Simulation summary

Al₄BGaIn₂N₈ (space group Cm)
functional: HSE06@PBE
computed band-gap energy: 3.18 eV

CaAg (space group Cmcm), (100) surface, 4.0 Å film
functional: DFT-LDA
computed band-gap energy: 0.00 eV

paraelectric lithium niobate
functional: DFT (PBEsol)
computed band-gap energy: 2.54 eV
lab value: LiNbO3 (R3c): band gap = 3.95 eV (optical absorption)

orthorhombic germanium monosulfide (space group Pnma), two-dimensional crystal, 2 layers thick
functional: HSE06@PBE
computed band-gap energy: 2.02 eV
lab value: GeS (Pnma): band gap = 1.6 eV (nanostructure, 60 layers, absorption edge)

BiS₃Sb₃Te₃ (space group Cm), two-dimensional crystal, 2 layers thick
functional: DFT (r2SCAN)
computed band-gap energy: 0.51 eV

KO4I (space group I41/a)
functional: DFT-LDA
computed band-gap energy: 2.48 eV

CdHgMg₂STe₃ (space group Pmm2)
functional: DFT (PBE)
computed band-gap energy: 0.70 eV

As₂Ga₅P₂Sb (space group R3m), (112̄0) facet, thickness t = 8.1 Å
functional: DFT-LDA
computed band-gap energy: 0.98 eV